DFT results

Within DFT-r2SCAN, In2TaAlB8 in P6/mmm is found to have an electronic DOS in a window of about ±0.4 eV centered on the Fermi energy of 0.251 states/eV per atom.

Sr3Ti2ZrO9 in No. 164 (-1.2% (0001) biaxial strain) was studied in evGW@r²SCAN, where its calculated E_gap equals 4.8 eV.

Within DFT-PBEsol, fcc iridium in No. 225 (-1.6% (111) biaxial strain) is found to have an electronic DOS in a window of about ±0.2 eV centered on the Fermi energy of 0.878 states/eV per atom, an average electron speed at the Fermi level of 8.081 10⁵ m/s, an orientationally averaged unscreened plasma frequency of 10.98 eV, an ab-plane unscreened plasma frequency of 10.96 eV, a bare c-axis plasma frequency ωp,c of 11.02 eV and a directionally averaged resistivity–mean free path product of 3.626 10⁻¹⁶ Ω m². Experimentally, Ir (Fm-3m) has a product of resistivity and mean free path of 3.8 10⁻¹⁶ Ω m² (film, 295 K, by Fuchs' model, Fuchs-Sondheimer fit of resistivity against thickness).

Co2NbSi2 in No. 139 (+1.6% (100) biaxial strain) was studied in DFT-HSE06, where its calculated E_gap equals 0.0 eV.

Within DFT-r2SCAN, ordered Mg0.5Hg0.5O in No. 166 is found to have a formation energy per atom of -1.7 eV atom⁻¹.

Ru2CuAl3 in No. 123 was studied in DFT-r2SCAN (remark: doubtful), where its EPC constant λ equals 0.199.

Within DFT-PBEsol, BaCu2InS4 in No. 121 (remark: without LO-TO splitting) is found to have a top zone-centre optical mode of 329 cm-1.

Ta2Nb3Mn in No. 166 was studied in MACE-MPA-0 (machine-learned potential), where its bulk modulus K equals 184 GPa.

Within r²SCAN+SOC, Cd4HgZnS6 in No. 156 is found to have an electron effective mass m* of 0.14 mₑ.

Within r²SCAN+rVV10, PtCuAl2 in No. 225 is found to have an average volume per atom of 14 Å^3/atom.

Li4Pd4Ge in I4/mmm was studied in DFT-PBEsol, where its formation energy per atom equals -0.5 eV atom⁻¹.

RbLiZnO2 in No. 119 was studied in PET-OMAD-S+D3(BJ) (machine-learned potential), where its average volume per atom equals 13 Å^3/atom.